C8Hf4W3Zr in Cm, +2.4% biaxial strain in (001), no Poisson relaxation / PBE / calculated band gap: 0.00 eV
GeS4Si in I-4 / PBE+D3 / calculated band gap: 2.21 eV
half-Heusler PdSbSc in F-43m / GW (G0W0 from PBE) / calculated band gap: 0.52 eV; vs expt.: band gap = 0.23 eV
barium indium tantalate in P4/mmm / LAK / calculated band gap: 1.14 eV